Calculated properties

crystal; space group; system; measured; theory; remark; result
tetragonal HfZrSe4; #119; +3% uniaxial strain parallel to [001]; -; DFT (PBE); -; volume 27.8 Å³ per atom
tetragonal BaPbZr2O6; #121; -; -; DFT (PBE); -; "density 7.000 g/cm³; mean distance to the nearest neighbour 2.243 Å; lattice constant a 5.911 Å; lattice constant c 8.460 Å; mean distance from the Pb site to its 8 nearest neighbours 2.826 Å"
FePd; P-6m2; -; FePd (CuAu (L1_0) type, ordered, P4/mmm): ordered moment 2.9 μB (for Fe, extrapolated to 0 K, neutron diffraction and magnetization); DFT (PBE); -; "density of states within about 0.2 eV of the Fermi level 0.876 states/eV per atom; mean Fermi velocity 3.483 10⁵ m/s; spin polarisation near the Fermi level -68.59 %; largest spin moment on one atom 2.871 μB"
wurtzite-derived magnesium germanium nitride; -; +1.5% (001) biaxial strain; -; DFT (PBEsol); doubtful; energy relative to the unstrained cell 5.156 meV/atom
monoclinic InCu7O4; #12; +1% uniaxial strain parallel to [001]; -; DFT-LDA; -; hole mass (harmonic mean over directions) 1.500 m_e
cubic thallium bromide; #221; -; volume 31.52 Å³/atom (diffraction); WC; -; volume 29.5 Å³ per atom
rhombohedral ZrTiN2; #166; -; -; DFT-LDA; -; "density of states within about 0.2 eV of the Fermi level 0.377 states/eV per atom; energy relative to the P3m1 structure -1.37 meV/atom"
tetragonal LiSbSe2; #141; +1.5% (100) biaxial strain; -; PET-OMat-S+D3(BJ) (machine-learned potential); -; "energy relative to the unstrained cell 3.430 meV/atom; mean in-plane stress, positive in tension 1.573 GPa"
trigonal HfSeTe; #156; -; -; PBE+D3(BJ); -; "density of states within about 0.2 eV of the Fermi level 0.217 states/eV per atom; mean Fermi velocity 4.188 10⁵ m/s; shear modulus (Hill average) 23.88 GPa; Young's modulus (Hill average) 57.34 GPa; elastic constant C11 87.92 GPa; elastic constant C12 15.62 GPa"
ThCoGa4; Cmcm; -3% uniaxial strain along [001]; -; r2SCAN meta-GGA; doubtful: the k-mesh, or the interpolation on it, may be too coarse; density of states within about 0.4 eV of the Fermi level 0.384 states/eV per atom
Ba2H3NO6; P-62m; +1.2% biaxial strain in the (0001) plane; unstrained Ba2H3NO6 (P-62m): a = 6.907, c = 3.803 Å (150 K, diffraction); DFT (PBEsol); -; "lattice constant a 6.974 Å; lattice constant c 3.730 Å; density 4.098 g/cm³; mean distance to the nearest neighbour 1.372 Å; shortest distance from Ba to its first shell of neighbours 2.766 Å; longest distance from Ba to its first shell of neighbours 3.049 Å"
trigonal Mg4CdZnO6; #164; uniaxial strain ∥ [11-20]: +2%, transverse dimensions constant; -; DFT (PBEsol); -; "mean distance to the nearest neighbour 2.133 Å; shortest distance from O to its first shell of neighbours 2.103 Å; longest distance from O to its first shell of neighbours 2.334 Å"
cubic Mo3ScN; #221; at 1.5 GPa; -; DFT (PBEsol); -; volume 14.2 Å³ per atom
tetragonal ZnSc2SiO6; #87; -; -; DFT (PBE); -; calculated band gap 2.04 eV
Mo2SSe3; -; ultrathin sheet; -; DFT-LDA; -; calculated smallest direct gap 1.617 eV
tetragonal Mn2CoFe; #123; -; -; DFT (PBEsol); without LO-TO splitting; highest zone-center phonon 310 cm⁻¹
rhombohedral Al4NP2As; #160; -; -; r2SCAN meta-GGA; -; volume 18.3 Å³ per atom
monoclinic Sc3InN4; #12; -; -; revTPSS; -; calculated smallest direct gap 0.987 eV
hexagonal Cu3Au3Sn2; #187; -0.8% (10-10) biaxial strain; -; DFT (PBEsol); doubtful; shortest distance from Au to its first shell of neighbours 2.700 Å
PbSrTi2O6; P4mm; -3% uniaxial strain along [110]; -; GLLB-SC; -; calculated smallest direct gap 4.287 eV
PbCdSe2; P-6m2; -; -; vdW-DF2; -; calculated band gap 0.00 eV
face-centered cubic gold; -; -; longitudinal speed of sound 3240 m/s (293 K, hard drawn), transverse speed of sound 1200 m/s, or 1.2 km/s (293 K, hard-drawn), Debye temperature 165 K (fcc); EAM (force field); -; "longitudinal speed of sound in a polycrystal 3.245 km/s; transverse speed of sound in a polycrystal 1.176 km/s; elastic Debye temperature 154.7 K"
orthorhombic SnGa; #39; -; -; PET-OMAD-S (machine-learned potential); -; volume 25.1 Å³ per atom
trigonal InGaN2; #156; -; In0.5Ga0.5N (alloy, wurtzite, P63mc): band gap 1.75 eV (film, 295 K, optical absorption); DFT (PBE); -; calculated band gap 0.20 eV
CoTi; Pm-3m; -; -; DFT (PBEsol); -; volume 12.6 Å³ per atom
Cs2AuInBr6; I4/mmm; on the lattice of Cs2AgInBr6; -; HSE06 hybrid DFT; -; calculated band gap 0.93 eV
SrHfBi2Sb2; Aem2; +3% biaxial strain in the (100) plane, other dimensions held; -; DFT (PBEsol); -; "mean distance to the nearest neighbour 3.086 Å; shortest distance from Sr to its first shell of neighbours 3.423 Å; longest distance from Sr to its first shell of neighbours 3.646 Å"
triclinic Ta2W2Se7Te; #1; +1.6% uniaxial strain parallel to [001]; -; PBE+D3(BJ); doubtful: it relaxed to a cell whose proportions differ from the given one's by over 8%; "density of states within about 0.4 eV of the Fermi level 0.495 states/eV per atom; energy relative to the unstrained cell 2.083 meV/atom; uniaxial stress, positive in tension 2.137 GPa"
trigonal GeSi7; #156; -; -; GFN1-xTB (tight binding); -; calculated smallest direct gap 1.058 eV
rhombohedral InNbO3; #155; -; -; DFT (PBE); -; volume 15.1 Å³ per atom
orthorhombic RuNbO4; #65; -; -; DFT (PBE); -; volume 11.5 Å³ per atom
orthorhombic NiGe; Pnma; -; -; WC; doubtful: it includes the strain energy of another functional's geometry; formation energy -0.37 eV per atom